First-principles data

ordered Sc<sub>2</sub>HfC<sub>2</sub>I<sub>0.5</sub>Br<sub>0.5</sub> (Pmma) was studied in r2SCAN, where its computed energy gap equals 0.0 eV.

In the lab, Cu2 S3 Si1 (Cc) shows a band gap of 2.56 eV (powder). Cu2 S3 Si1 (P3<sub>1</sub>) was studied in HSE06, where its computed energy gap equals 2.2 eV.